CaCd2Zn2Se5 in R3m by optB88-vdW → direction-averaged hole mass mh (harmonic mean) 0.281 mₑ
Rh2O3(II)-type Ga2O3, uniaxial strain ∥ [001]: +1% by r2SCAN+rVV10 → E(ε) − E(0) 0.884 meV/atom, tension-positive uniaxial stress 3.018 GPa
Mo2TiSb in P42/mmc by r2SCAN+D3(BJ) → electronic DOS in a window of about ±0.2 eV centered on the Fermi energy 0.497 states/eV per atom
Pb2SeTe in R-3m by HSEsol → calculated Eg 0.77 eV; vs experiment: PbSe0.5Te0.5 (alloy, Fm-3m): band gap 0.3 eV (300 K, optical gap)
Au3PdPt2 in P-3m1 by EAM (force field) → G_VRH 36.23 GPa, Young's modulus (Voigt–Reuss–Hill average) 102.2 GPa, C11 269.7 GPa, C12 176.4 GPa, C13 150.4 GPa, C33 223.7 GPa
Cd2PbZnSTe3 in Amm2 by r2SCANh+SOC → average volume per atom 30.3 Å³/atom
LiAgBiAsO6 in R3 by PBEsol (remark: doubtful: the cell and its end members may not have kept one structure) → mixing enthalpy with respect to C2 Ag2BiAsO6 and C2 Li2BiAsO6 14.18 meV/atom
V2PdN in P63/mmc by r2SCAN → ρ(300 K) 21.3 uOhm cm